Calculated properties

Within RPBE, the (110) surface of L10 PdNi (space group P4/mmm) (5.6 Å film) is found to have a surface energy per unit area of 1.5 J m⁻². N on the Se site (NSe) in BiSb₃SeTe₅ (space group R3m) (1 out of 4) was studied in r2SCAN+D4 (remark: doubtful: it includes the strain energy of another functional's geometry), where its substitution energy equals 2.6 eV. TiWSe4 (space group P-6m2) was studied in r2SCAN+rVV10, where its mean density of states in a window of roughly ±0.4 eV centred on EF equals 0.226 states/eV per atom. Within PBEsol, Co3Ni2Cu3Al8 (space group Pmm2) is found to have a volume of 12 Å^3/atom. Within LDA, neutral antisite Ge on the Zn sublattice (GeZn) (site 1 of 2) in Zn₂SnGeO₆ (space group R3) (pure-element reservoirs, 40-atom supercell) (remark: doubtful: it includes the strain energy of another functional's geometry) is found to have an energy of formation of 1.7 eV. Within PBEsol, Cd on the Ag site (CdAg) (site 8 of 9) in Mg₃Ag₁₃ intermetallic (space group P4mm) (1 out of 26) (remark: doubtful) is found to have a substitution energy of 0.0 eV. A freestanding sheet of BiTaS₄ (bismuth tantalum sulfide) (space group Cm) (layer number N = 1) was studied in PBE, where its vacuum work function equals 6.1 eV. A freestanding sheet of SiSSe was studied in HSE06@PBE (remark: doubtful), where its electron affinity (EA) equals 5.1 eV. A freestanding sheet of Janus PtSSe (layer number N = 1) was studied in PBE+D3(BJ) (remark: doubtful), where its E_vac − E_VBM equals 5.6 eV. Bi₂InSb₃Te₉ (space group Cm) was studied in PBE+D3(BJ), where its lattice constant a equals 20.08 Å, its lattice parameter b equals 4.308 Å, its c-axis lattice parameter equals 14.01 Å, its mass density equals 7.096 g/cc, its average nearest-neighbor distance ⟨dNN⟩ equals 3.022 Å and its angle between the a and c axes of the conventional cell equals 127.8 deg. La on the Hf site (LaHf) (8-fold site) in Hf₃TiO₈ (hafnium titanium oxide) (space group Fmm2) (1 out of 6) was studied in PBE, where its lattice constant a equals 7.281 Å, its lattice parameter b equals 7.190 Å, its c-axis lattice parameter equals 10.85 Å, its mean distance between the dopant and its 8 nearest neighbours equals 2.445 Å and its volume change per atom equals 6.207 %. Within PBEsol, the (010) face of GeSc₂SeTe₃ (space group Imm2) (5.9 Å thick film) is found to have a computed minimum direct band gap of 0.930 eV. Within PBE, ZrNbCN (space group P4/mmm) is found to have an enthalpy of formation of -1.0 eV atom⁻¹. The (110) face of IrPt₃ intermetallic (space group P4/mmm) (7.9 Å thick film) was studied in PBE, where its computed band gap equals 0.0 eV. Within r²SCAN, Th2Ga (space group I4/mcm) is found to have a volume of 28 Å^3/atom. Experiment gives Th2Ga (I4/mcm) a volume of 27.75 Å³/atom (diffraction). Within PBEsol, the neutral Hf self-interstitial (Hfᵢ) in tetragonal HfO₂ (O-rich case, periodic cell with 48 atoms) is found to have an energy of formation of 14.9 eV.